Ag3PSe4 (Pmn21), ε_biax = -3% in the (001) plane by r2SCAN => average volume per atom 24 A^3/atom
Mg4AgAl3 (P4/mmm) by HSEsol+SOC => average volume per atom 19 A^3/atom
chalcopyrite zinc germanium arsenide by SevenNet-0 (machine-learned potential) => average volume per atom 24 A^3/atom; vs observed: volume 22.40 Å³/atom (diffraction)
In2AlTeSe2 (Cm), ε_biax = -2% in the (001) plane by PET-OMAD-S+D3(BJ) (machine-learned potential) => average volume per atom 27 A^3/atom
LaScPd2InGa (Cm) by PBEsol => average volume per atom 21 A^3/atom
silicon disulfide (SiS2) (P6322) by r2SCAN+D3(BJ) => average volume per atom 28 A^3/atom; vs observed: SiS2 (I-42d): volume 21.34 Å³/atom (diffraction)
In3AlN3P (P3m1) by PBEsol => average volume per atom 16 A^3/atom
COS (R3m) by HSE06+D3(BJ) => average volume per atom 22 A^3/atom